Calculated properties

## Hf2CuZn (space group Fm-3m)
r²SCAN results
cell volume per atom: 17.3 Å³/atom

## NaTaS3 (space group C2/m)
r²SCAN results
cell volume per atom: 18.8 Å³/atom

## orthorhombic Co2Si5O12 (space group I222)
r²SCAN+U results
cell volume per atom: 14.1 Å³/atom

## orthorhombic LaEuMg intermetallic (space group Fmmm)
PBE results
cell volume per atom: 35.3 Å³/atom

## orthorhombic Ir2SnB2 (iridium tin boride) (space group Fddd)
PBE results
cell volume per atom: 15.0 Å³/atom

## cubic Ti2MnCu intermetallic (space group Fm-3m)
r²SCAN results
cell volume per atom: 13.6 Å³/atom

## orthorhombic CaAg2GeS4 (space group Pmn2_1)
r²SCAN results
cell volume per atom: 24.0 Å³/atom

## AgCaF5 (space group P21), no spin
r²SCAN results
cell volume per atom: 14.8 Å³/atom

## trigonal U3ZrN4Se2 (space group P-3m1)
r²SCAN results
cell volume per atom: 17.4 Å³/atom

## tetragonal Sr2MnFeO5 (strontium manganese iron oxide) (space group I4mm)
r²SCAN results
cell volume per atom: 13.0 Å³/atom

## Pb(OH)I (space group Pnma)
r²SCAN+rVV10 results
cell volume per atom: 21.4 Å³/atom
measured: volume 21.56 Å³/atom (diffraction)

## rhombohedral AgOsBr6 (silver osmium bromide) (space group R-3)
r²SCAN+rVV10 results
cell volume per atom: 26.7 Å³/atom

## tetragonal BaAg2As2 (barium silver arsenide) (space group I4/mmm)
HSE06 results
cell volume per atom: 23.6 Å³/atom
measured: volume 23.02 Å³/atom (295 K, diffraction)

## monoclinic W4Co4B3 (tungsten cobalt boride) (space group Pm)
PBE results
cell volume per atom: 11.0 Å³/atom

## orthorhombic Cs2MgSi4 (cesium magnesium silicide) (space group I222)
r²SCAN results
cell volume per atom: 42.0 Å³/atom

## NaCrH4 (space group P21)
r²SCAN results
cell volume per atom: 9.8 Å³/atom

## cubic In2HfBr6 (indium hafnium bromide) (space group Fm-3m)
r²SCAN+rVV10 results
cell volume per atom: 31.3 Å³/atom

## TiTa4MoSn2 (space group P-4m2)
r²SCAN+rVV10 results
cell volume per atom: 17.9 Å³/atom

## triclinic BaGa2SiTe6 (space group P1)
r²SCAN+rVV10 results
cell volume per atom: 33.2 Å³/atom

## trigonal Co2SbO6 (space group P-31m)
r²SCAN+U results
cell volume per atom: 9.4 Å³/atom

## hexagonal RbNiF3 (rubidium nickel fluoride) (space group P6_3/mmc)
r²SCAN+U results
cell volume per atom: 14.5 Å³/atom

## yellow-phase RbPbI3
PBE results
cell volume per atom: 46.1 Å³/atom

## tetragonal Sr2Fe3O4Cl2 (space group I4/mmm)
r²SCAN results
cell volume per atom: 16.9 Å³/atom

## Cs3LiBSe4 (space group P-1)
PBE results
cell volume per atom: 37.8 Å³/atom